Within HSEsol, ZnAuLa₂Si₂ in P6̄m2 is found to have a volume of 22.5 Å³/atom.

Ni₂Nb in Immm (+1.2% biaxial strain in the (001) plane) was studied in DFT-PBEsol, where its volume equals 12.8 Å³/atom.

Within DFT-PBEsol, Au₃Zr₂Ag in P4/mmm is found to have an energy of formation of -0.41 eV/atom.

Within DFT (r2SCAN), TiSnPtS6 in P3m1 is found to have a hole mass (harmonic mean over directions) of 1.459 m_e.

Experiment gives unstrained Al4CO4 (Cmc21) a volume of 12.46 Å³/atom (diffraction). Within hybrid DFT (HSE06), Al4CO4 in Cmc21 (+1.5% uniaxial strain along [001]) is found to have a volume of 12.5 Å³/atom.

Within DFT (r2SCAN), MgHgS2 in P3m1 is found to have a volume of 24.4 Å³/atom.

BiTi₂ in I4/mmm was studied in hybrid DFT (HSE06) (remark: without LO-TO splitting), where its top optical phonon equals 283 cm-1.

Measurements on AgNCO (R-3) find a volume of 16.27 Å³/atom (diffraction). Within DFT (r2SCAN), trigonal silver fulminate (AgNCO) in R3̄ is found to have a volume of 16.5 Å³/atom.

K2HfCl2I4 in C2/m was studied in hybrid DFT (HSE06), where its calculated band gap equals 3.18 eV.

In the lab, unstrained GeSe2O6 (P21/c) shows a band gap of 5.27 eV (powder, optical diffuse reflectance). GeSe₂O₆ in P2₁/c (-1% biaxial strain in the (100) plane) was studied in hybrid DFT (HSE06), where its calculated smallest direct gap equals 5.896 eV.

Within DFT (r2SCAN), FeRu₂Hf₃ in P4/mmm is found to have a net moment of 0.05 μB/atom.

Within DFT-PBEsol, BiGd₂O₂ in I4/mmm (+0.5% uniaxial strain along [001]) is found to have a net moment of 2.79 μB/atom.

Within optB88-vdW, PbIrNb in F4̄3m is found to have a mean electron mass of 0.22 m_e.

Experimentally, AlMgB4 (phase not stated) has a band gap of 0 eV (a metal, no gap). AlMgB₄ in P6/mmm was studied in hybrid DFT (HSE06), where its calculated band gap equals 0.00 eV.

AuNiMg₂ in Fm3̄m was studied in vdW-DF-C09, where its density of states within about 0.2 eV of the Fermi level equals 0.423 states/eV per atom and its mean Fermi velocity equals 8.174 10⁵ m/s.

Measurements on HfNi (Cmcm) find a formation enthalpy of -0.5006 eV/atom (298 K, direct synthesis calorimetry). B33 HfNi in Cmcm was studied in r²SCAN-L (remark: doubtful: it includes the strain energy of another functional's geometry), where its energy of formation equals -0.50 eV/atom.